K₃Na₂Sr₃Nb₄Mo₄O₂₄ (space group C2, no. 5) / DFT-r2SCAN / computed band gap 0.00 eV
ScZr₂SiP₂S₁₂Cl (space group P1̄, no. 2) / r2SCAN+rVV10 / computed band gap 2.00 eV
LaBiPdS₅ (space group Pc, no. 7) / r2SCAN+rVV10 / computed band gap 0.79 eV
La₂Rh₃C₂ (space group C2/m, no. 12) / DFT-r2SCAN / computed band gap 0.00 eV
ordered Ag₃AuTe₁.₇₅Se₀.₂₅ (space group P1, no. 1) / HSE06 with spin-orbit coupling / computed band gap 0.37 eV
CrZn (space group Fd3̄m, no. 227) / DFT-r2SCAN / computed band gap 0.00 eV
Ca₃CrO₄ (space group Pmmm, no. 47) / DFT-r2SCAN / computed band gap 0.70 eV
lanthanum copper oxide (La₂CuO₄) (space group P2₁/c, no. 14) / r2SCAN+U / computed band gap 1.98 eV
Zn₂TiMoN₄ (space group Pm, no. 6) / DFT-r2SCAN / computed band gap 0.00 eV
KSiON (space group Ima2, no. 46) / DFT-HSE06 / computed band gap 4.69 eV
In₅Si₂ (space group P3m1, no. 156) / DFT-r2SCAN / computed band gap 0.00 eV
BiSnCl₅ (space group P2₁/c, no. 14) / r2SCAN+rVV10 / computed band gap 2.87 eV
LaYMgO4 (space group Pnma) / r2SCAN+rVV10 / computed band gap 4.33 eV
BaTaAg (space group Pmmn, no. 59) / DFT-r2SCAN / computed band gap 0.00 eV
ZrTa₂O₆ (space group P2₁/c, no. 14) / DFT-r2SCAN / computed band gap 0.49 eV
PO₂ (space group P2₁/m, no. 11) / DFT-HSE06 / computed band gap 5.72 eV
aluminium orthophosphate (AlPO₄) (space group C2, no. 5) / DFT-HSE06 / computed band gap 7.49 eV [observed: AlPO4 (phase not stated): optical gap 8.1 eV]
YThFe₂Rh₂GeSi₃ (space group P4mm, no. 99) / DFT-r2SCAN / computed band gap 0.00 eV
hexagonal zinc telluride (space group P6₃mc, no. 186) / DFT-HSE06 / computed band gap 2.35 eV [observed: ZnTe (P63mc): band gap 2.3 eV (nanostructure, micro-photoluminescence of single nanowires at room temperature)]
Cs₂TaNBr₄ (space group P4mm, no. 99) / HSEsol / computed band gap 2.39 eV
Ca₅Bi₆NiO₁₂Cl₆ (space group Pm, no. 6) / DFT-HSE06 / computed band gap 3.69 eV
Mo₂CoAs₃ (space group C2/m, no. 12) / r2SCAN+rVV10 / computed band gap 0.00 eV
SrOs₂O₆ (space group Pmma, no. 51) / DFT-r2SCAN / computed band gap 0.47 eV
AuInHfF₆ (space group P2₁/c, no. 14) / DFT-r2SCAN / computed band gap 0.00 eV
Co2InAlO6 (space group P-1) / r2SCAN+U / computed band gap 1.57 eV
ordered Ga₀.₅Al₁.₅O₃ (space group P1̄, no. 2) / DFT-HSE06 / computed band gap 5.81 eV [observed: Ga0.5Al1.5O3 (alloy, R-3c): band gap 7.88 eV (film, XPS energy-loss onset)]
CaCd2Br6 (space group P-31m) / DFT-r2SCAN / computed band gap 3.46 eV
ordered Ta₀.₅Nb₀.₅Sb (space group C2/m, no. 12) / r2SCAN+rVV10 / computed band gap 0.00 eV
magnesium metagermanate (MgGeO₃) (space group C2/m, no. 12) / DD-RSH-CAM with spin-orbit coupling / computed band gap 7.31 eV [observed: MgGeO3 (Pbca): optical gap 5.68 eV (polycrystal, 295 K, diffuse reflectance)]
MoPdAg₂ (space group P1̄, no. 2) / DFT-r2SCAN / computed band gap 0.00 eV
NiWS₄ (space group Ibam, no. 72) / DD-r2SCANH with spin-orbit coupling / computed band gap 2.67 eV
ordered Mn₂Ga₀.₅Al₀.₅C (space group P6̄m2, no. 187) / DFT-r2SCAN / computed band gap 0.00 eV